Computed values

According to PBE, trigonal magnesium bismuthide has a B0 of 37 GPa. Measurements on it find a bulk modulus of 37 GPa (trigonal CaAl2Si2-type, 300 K, equation of state fit to powder XRD).